DFT results

When the (010) Fe$_2$Co surface (space group No. 69) (9.9-Å-thick slab) is calculated with AM05, the total magnetic moment per atom is 2.30 Bohr magnetons per atom.
When double perovskite barium nickel tungstate is calculated with DFT-r2SCAN, the total magnetic moment per atom is 0.20 Bohr magnetons per atom.
We ran DFT-PBE on the (11$\bar{2}$0) NiCu surface (space group No. 187) (8.6-Å-thick slab) (remark: doubtful) and found that its total magnetic moment per atom is 0.16 Bohr magnetons per atom.
We ran AM05 on the (110) MnCoPdNi surface (space group No. 25) (4.3-Å-thick slab) and found that its total magnetic moment per atom is 1.64 Bohr magnetons per atom.
We ran WC on La$_3$TiO$_6$ (space group No. 189) and found that its total magnetic moment per atom is 0.07 Bohr magnetons per atom.
We ran DFT (LDA) on MnCoGe (space group No. 194) and found that its total magnetic moment per atom is 1.02 Bohr magnetons per atom. As measured, MnCoGe (P63/mmc) has a saturation moment per atom of 0.9267 μB (hexagonal Ni2In-type, literature measurement).
When the (100) NiFe surface (space group No. 59) (6.3-Å-thick slab) is calculated with DFT (LDA), the total magnetic moment per atom is 1.66 Bohr magnetons per atom.
We ran DFT (LDA) on CrTaTe4 (space group Pmn21) and found that its total magnetic moment per atom is 0.45 Bohr magnetons per atom.
When a (100)-oriented film of Pd$_2$Ni$_3$ (parent-cubic {211} orientation, thickness of about 7 Å, with replacement of the outermost palladium by gold) is calculated with WC, the total magnetic moment per atom is 0.47 Bohr magnetons per atom.
We ran DFT-PBEsol on the (110) CoCu$_2$ surface (space group No. 225) (7.8-Å-thick slab) and found that its total magnetic moment per atom is 0.66 Bohr magnetons per atom.
When the (11$\bar{2}$0) MnNbAs$_2$ surface (space group No. 164) (3.4-Å-thick slab) is calculated with DFT-PBEsol, the total magnetic moment per atom is 0.92 Bohr magnetons per atom.
We ran DFT-HSE06 on CsRbNi$_2$Cl$_6$ (space group No. 187) and found that its total magnetic moment per atom is 0.40 Bohr magnetons per atom.
When the (110) surface of Fe3NiB2 (space group Fmm2) (5.3 Å film) is calculated with DFT (LDA), the total magnetic moment per atom is 0.93 Bohr magnetons per atom.
When an ultrathin sheet of vanadium trichloride (space group No. 148) (number of layers: 2) is calculated with PBE+D3(BJ), the total magnetic moment per atom is 0.50 Bohr magnetons per atom.
When the (10$\bar{1}$1) iron sesquioxide surface (space group No. 167) (7.8-Å-thick slab) is calculated with vdW-DF-C09, the total magnetic moment per atom is 0.77 Bohr magnetons per atom.
We ran PW91 on the (001) huebnerite manganese(II) tungstate surface (7.5-Å-thick slab) and found that its total magnetic moment per atom is 0.83 Bohr magnetons per atom.
We ran DFT-PBE on GdYIn$_2$O$_6$ (space group No. 8) and found that its total magnetic moment per atom is 0.70 Bohr magnetons per atom.
When α-trititanium pentaoxide is calculated with DFT-r2SCAN, the total magnetic moment per atom is 0.25 Bohr magnetons per atom.
When the (111) face-centered cubic cobalt metal surface (8.1-Å-thick slab) is calculated with DFT-PBE, the total magnetic moment per atom is 1.67 Bohr magnetons per atom.
When a sheet of MnP2SnS6 (space group C2) (2 layers) is calculated with rev-vdW-DF2, the total magnetic moment per atom is 0.50 Bohr magnetons per atom.
When Fe$_6$SnBi (space group No. 187) is calculated with DFT-PBE, the total magnetic moment per atom is 1.79 Bohr magnetons per atom.
When a (001) film of Cu (about 11 Å thick, with Ni for the outermost Cu) is calculated with DFT-PBEsol, the total magnetic moment per atom is 0.15 Bohr magnetons per atom.
We ran RPBE on the (110) MnSb$_4$ surface (space group No. 12) (11.8-Å-thick slab) and found that its total magnetic moment per atom is 0.62 Bohr magnetons per atom.
When TiAu$_2$ (space group No. 139) is calculated with PW91, the total magnetic moment per atom is 0.11 Bohr magnetons per atom.
We ran r²SCAN+rVV10 on Ba2Sr2IrRhO8 (space group Amm2) and found that its total magnetic moment per atom is 0.15 Bohr magnetons per atom.
When Cs2NaFeF6 (space group Fm-3m) is calculated with DFT-PBEsol, the total magnetic moment per atom is 0.50 Bohr magnetons per atom.
We ran DFT-r2SCAN on L12 FeNi$_3$ (space group No. 221) and found that its total magnetic moment per atom is 1.32 Bohr magnetons per atom. Measurements on FeNi3 (Pm-3m) find a saturation moment per atom of 1.183 μB (magnetic induction).
We ran DFT-PBE on the (11$\bar{2}$0) silver chromium diselenide surface (space group No. 160) (5.6-Å-thick slab) and found that its total magnetic moment per atom is 0.75 Bohr magnetons per atom.
We ran DFT-PBE on the (0001) Fe$_3$Co$_2$ surface (space group No. 166) (8.2-Å-thick slab) and found that its total magnetic moment per atom is 2.29 Bohr magnetons per atom.
We ran DFT-r2SCAN on the (110) Mn$_2$GaAl surface (space group No. 47) (8.7-Å-thick slab) and found that its total magnetic moment per atom is 1.56 Bohr magnetons per atom.
When rhombohedral chromium(III) bromide is calculated with HSEsol, the total magnetic moment per atom is 0.75 Bohr magnetons per atom. In the lab, it shows a saturation moment per atom of 0.75 μB (BiI3 type, saturation magnetization, easy axis c).
We ran DFT-PBEsol on the (11$\bar{2}$0) BFO surface (space group No. 161) (8.2-Å-thick slab) (remark: not the ground state) and found that its total magnetic moment per atom is 0.71 Bohr magnetons per atom.